{"compound": "Al3B2P3As2", "space_group": "R3m", "method": "HSEsol", "bulk modulus [GPa]": 104}
{"compound": "TiPt2S2Se4", "space_group": "C2/m", "method": "HSE06+D3(BJ)", "bulk modulus [GPa]": 53}
{"compound": "AgCuAl2", "space_group": "P6_3mc", "method": "DFT (PBEsol)", "bulk modulus [GPa]": 114}
{"compound": "LaPO4", "space_group": "I41/a", "method": "SevenNet-l3i5 (machine-learned potential)", "bulk modulus [GPa]": 132, "observed": "LaPO4 (P21/c): bulk modulus = 117 GPa (polycrystal)"}
{"compound": "Ag2GeCdCl6", "space_group": "R3", "method": "MACE-MPA-0 (machine-learned potential)", "bulk modulus [GPa]": 37}
{"compound": "CaBeSe2", "space_group": "Cm", "method": "PET-OMAD-S (machine-learned potential)", "bulk modulus [GPa]": 45}
{"compound": "Sr2IrPtGe6", "space_group": "Amm2", "method": "PET-MAD-S 1.6 (machine-learned potential)", "bulk modulus [GPa]": 81}
{"compound": "MoZr3STe7", "space_group": "P3m1", "method": "rVV10", "bulk modulus [GPa]": 32}
{"compound": "TaCu3", "space_group": "Pm-3m", "method": "DFT (PBEsol)", "bulk modulus [GPa]": 180}
{"compound": "Y2MnNi3Ge4", "space_group": "C222", "method": "PET-OMat-S (machine-learned potential)", "bulk modulus [GPa]": 105}
{"compound": "MoCuZn", "space_group": "P4mm", "method": "DFT (PBEsol)", "bulk modulus [GPa]": 175}
{"compound": "NaMgAsO4", "space_group": "I-4", "method": "DFT (PBEsol)", "bulk modulus [GPa]": 45}
{"compound": "ordered PbS0.25Se0.25Te0.5", "space_group": "R-3m", "method": "DFT (PBEsol)", "bulk modulus [GPa]": 50}
{"compound": "TiRhAl4", "space_group": "Cmmm", "method": "SevenNet-l3i5 (machine-learned potential)", "bulk modulus [GPa]": 95}
{"compound": "Ba2YAuO6", "space_group": "Fm-3m", "method": "optPBE-vdW", "bulk modulus [GPa]": 127}
{"compound": "ScNb2B4", "space_group": "Immm", "method": "DFT (PBEsol)", "bulk modulus [GPa]": 249}
{"compound": "ordered Ti0.5Zr1.5Ga", "space_group": "Fmm2", "method": "DFT (PBEsol)", "bulk modulus [GPa]": 117}
{"compound": "InPbSb", "space_group": "P6_3mc", "method": "WC", "bulk modulus [GPa]": 38}
{"compound": "Mg2AsPS6", "space_group": "R3", "method": "HSE06+D3(BJ)", "bulk modulus [GPa]": 35}
{"compound": "Cs2TeS2", "space_group": "Cmc2_1", "method": "HISS", "bulk modulus [GPa]": 14}
{"compound": "YLuSi2O7", "space_group": "C2", "method": "DFT (PBEsol)", "bulk modulus [GPa]": 148}
{"compound": "Sc2PdAl3", "space_group": "R-3m", "method": "MACE-MPA-0 (machine-learned potential)", "bulk modulus [GPa]": 103}
{"compound": "ordered Sn0.75Si0.25O2", "space_group": "Cmmm", "method": "PET-OMAD-S (machine-learned potential)", "bulk modulus [GPa]": 207}
{"compound": "NbTa2Mo", "space_group": "Fm-3m", "method": "PET-MAD-S 1.6 (machine-learned potential)", "bulk modulus [GPa]": 146}